Computed values

AgZn2InTe4 [I-42m] / HSEsol / computed direct gap E_g^dir 1.49 eV / ρ 5.92 g/cm3 / E_hull (compound itself excluded from the hull) 8 meV atom⁻¹
Be5Rh4 [P-31m] / r2SCAN / magnetization M 0.00 μB per atom
ordered AlAs0.5P0.5 [I-42d] / r2SCANh / computed VBM–CBM gap 2.29 eV
PuCm2O5 [R-3m] / PBEsol (remark: the magnetic order is undecided) / maximum on-site magnetic moment 6.15 μB / net magnetization 0.00 T / spin polarization ratio at the Fermi energy (absolute value) 0.0 % / E(lowest non-FM order) − E(FM) -20 meV per magnetic atom
zinc-blende AlAs [F-43m] / r2SCAN / ρ 3.70 g/cm3 / E_hull (compound itself excluded from the hull) -627 meV atom⁻¹ [experimental value: density = 3.729 g/cm³ (300 K)]
wurtzite CdTe / r2SCAN+rVV10 / cell volume per atom 34.7 A^3/atom [experimental value: CdTe (F-43m): volume = 34.01 Å³/atom (diffraction)]
Fe4BaS7 [P1] / r2SCAN / ΔH_f -0.86 eV per atom
Cs2H2S3O11 [C2] / HSE06 / computed VBM–CBM gap 7.29 eV
GdGaF6 [R-3] / r2SCAN+rVV10 / ρ 5.13 g/cm3 / E_hull (compound itself excluded from the hull) 78 meV atom⁻¹ / cohesive energy per atom 5.21 eV per atom
La2NCl3 [Ibam] / r2SCAN+rVV10 / magnetization M 0.00 μB per atom
HgLu2Se4 [Fd-3m] / r2SCAN+rVV10 / computed direct gap E_g^dir 0.15 eV
ordered Cs0.5Li1.5CdS2 [I-4m2] / HSE06 / magnetization M 0.00 μB per atom